Computed values

Ag1 Ba1 Ga1 Zn2 (I4mm, no. 107) / AM05 / average volume per atom 22 A^3/atom
CrB-type YGe (Cmcm) / SevenNet-l3i5 (machine-learned potential) / average volume per atom 23 A^3/atom
Cs1 N1 O2 (Imm2, no. 44) / MACE-MPA-0 (machine-learned potential) (remark: doubtful: it relaxed to a cell whose proportions differ from the given one's by over 8%) / average volume per atom 25 A^3/atom
YLuCo2 (Pm) / DFT-r2SCAN / average volume per atom 19 A^3/atom
Al2 Si1 Zr1 (Cmcm, no. 63) / AM05 / average volume per atom 16 A^3/atom
AuPS2 (Cm), +1.6% uniaxial strain along [001] / HSE06+D3 / average volume per atom 22 A^3/atom
Mn1 Ni1 Ta1 Ti1 (F-43m, no. 216), -1% equibiaxial strain in (001) / r2SCAN+SOC / average volume per atom 14 A^3/atom
Cl1 Li2 Rb1 Se1 (I4mm, no. 107) / DFT-r2SCAN / average volume per atom 24 A^3/atom
GeTe2 (P41212) / SevenNet-0 (machine-learned potential) / average volume per atom 34 A^3/atom
Mo3 S5 Se1 (R3, no. 146) / GFN1-xTB (tight binding) (remark: doubtful: it relaxed to a cell whose proportions differ from the given one's by over 8%) / average volume per atom 19 A^3/atom
Y2Ni2Te (P-6m2), -1% biaxial strain in the (0001) plane / DFT-r2SCAN / average volume per atom 22 A^3/atom
ordered In0.8Al0.2P (Imm2, no. 44) / DFT-r2SCAN / average volume per atom 25 A^3/atom
MgScTiCSn (Pmmm) / DFT-HSE06 / average volume per atom 17 A^3/atom
B2 V3 (P4/mbm, no. 127) / r2SCAN+SOC / average volume per atom 10 A^3/atom; vs experimental value: volume 10.02 Å³/atom (diffraction)
Hg1 Sn1 (Pm-3m, no. 221) / vdW-DF3-opt2 / average volume per atom 26 A^3/atom
La1 Rh2 Ti2 (Fmmm, no. 69) / DFT-r2SCAN / average volume per atom 20 A^3/atom